Calculated properties

Q: What does rVV10 give for SnCdTe2 [P3m1, no. 156] (biaxial ε∥ = -1.5%, (0001) plane) (remark: without LO-TO splitting)?
A: The highest phonon wavenumber at q = 0 (without LO–TO splitting) is 163 cm⁻¹.

Q: What does DFT (r2SCAN) give for AgF [P6_3/mmc, no. 194] (biaxial ε∥ = -1.2%, (0001) plane) (remark: without LO-TO splitting)?
A: The highest phonon wavenumber at q = 0 (without LO–TO splitting) is 347 cm⁻¹.

Task: estimate the DFT-PBEsol result for SrCu2Sn2 [C2/m, no. 12] (remark: without LO-TO splitting).
Answer: highest phonon wavenumber at q = 0 (without LO–TO splitting) 210 cm⁻¹

Q: What does DFT (r2SCAN) give for Zr2Ti2GeSi [P4mm, no. 99] (remark: without LO-TO splitting)?
A: The highest phonon wavenumber at q = 0 (without LO–TO splitting) is 343 cm⁻¹.

Q: What does DFT-PBEsol give for LiBeP [P-6m2, no. 187] (remark: without LO-TO splitting)?
A: The highest phonon wavenumber at q = 0 (without LO–TO splitting) is 648 cm⁻¹.

Q: What does DFT (r2SCAN) give for BaEu4Y [P4/mmm, no. 123] (lattice parameters set to BaEu4Ca values) (remark: without LO-TO splitting)?
A: The highest phonon wavenumber at q = 0 (without LO–TO splitting) is 93 cm⁻¹.

Q: What does PET-MAD-S 1.6 (machine-learned potential) give for VWP2 [Pmc21] (remark: without LO-TO splitting)?
A: The highest phonon wavenumber at q = 0 (without LO–TO splitting) is 417 cm⁻¹.

Task: estimate the DFT-PBEsol result for Rb2PtF4Cl2 [I4/mmm, no. 139] (lattice parameters set to Cs2PtF4Cl2 values) (remark: without LO-TO splitting).
Answer: highest phonon wavenumber at q = 0 (without LO–TO splitting) 552 cm⁻¹

Task: estimate the PET-OMat-S+D3(BJ) (machine-learned potential) result for GeH3Cl [Cmc21] (remark: without LO-TO splitting).
Answer: highest phonon wavenumber at q = 0 (without LO–TO splitting) 2145 cm⁻¹

Task: estimate the DFT-PBEsol result for wurtzite HgTe [P63mc] (remark: without LO-TO splitting).
Answer: highest phonon wavenumber at q = 0 (without LO–TO splitting) 136 cm⁻¹
Experimentally, HgTe (zinc blende, F-43m) has a highest zone-centre phonon of 116 cm⁻¹ (film, 1.5 K, resonant Raman scattering).

Q: What does PET-OMAD-S (machine-learned potential) give for Ru3Pd3Ge2Si [P-6, no. 174] (remark: without LO-TO splitting)?
A: The highest phonon wavenumber at q = 0 (without LO–TO splitting) is 354 cm⁻¹.

Q: What does BLYP give for ZrRu2Zn [P4/mmm, no. 123] (remark: without LO-TO splitting)?
A: The highest phonon wavenumber at q = 0 (without LO–TO splitting) is 205 cm⁻¹.